{"compound": "tetragonal Ca4Mg", "space_group": "I4/m", "method": "TM", "cell volume per atom [Å^3/atom]": 37.1}
{"compound": "Rb2CdI3Cl", "space_group": "Immm", "method": "DFT-LDA", "cell volume per atom [Å^3/atom]": 37.4}
{"compound": "orthorhombic InCl", "space_group": "Cmcm", "method": "rev-vdW-DF2", "cell volume per atom [Å^3/atom]": 29.2, "measured": "InCl (P213): volume 29.56 Å³/atom (diffraction)"}
{"compound": "hexagonal Ni2InSn", "space_group": "P63/mmc", "method": "DFT-LDA", "cell volume per atom [Å^3/atom]": 15.3}
{"compound": "tetragonal CaPdAlSi2", "space_group": "I-4m2", "system": "(100) in-plane biaxial strain of +3.6%", "method": "MS0", "cell volume per atom [Å^3/atom]": 18.4}
{"compound": "cubic MgScZnSn", "space_group": "F-43m", "method": "HSE", "cell volume per atom [Å^3/atom]": 20.6}
{"compound": "Rh10SnPb", "space_group": "C2/m", "system": "+1% uniaxial strain along [100]", "method": "HSE", "cell volume per atom [Å^3/atom]": 14.7}
{"compound": "rhombohedral IrPt", "space_group": "R-3m", "method": "r²SCAN", "cell volume per atom [Å^3/atom]": 14.7}
{"compound": "trigonal Mg2Pd3Sb", "space_group": "P-3m1", "system": "(0001) in-plane biaxial strain of -2.4%", "method": "HSE", "cell volume per atom [Å^3/atom]": 16.1}
{"compound": "monoclinic Cu2CdSiSSe3", "space_group": "Cm", "system": "under uniaxial strain of +1.6% in the [100] direction", "method": "PET-MAD-S 1.6+D3(BJ) (machine-learned potential)", "cell volume per atom [Å^3/atom]": 21.2}
{"compound": "orthorhombic Sr2Ta2O7", "space_group": "Cmcm", "system": "under 20 GPa pressure", "method": "r²SCAN", "cell volume per atom [Å^3/atom]": 12.2, "measured": "Sr2Ta2O7 (Cmc21) at ambient pressure: volume 13.84 Å³/atom (diffraction)"}
{"compound": "Hf3S3Se2Te", "space_group": "P3m1", "method": "rVV10", "cell volume per atom [Å^3/atom]": 25.1}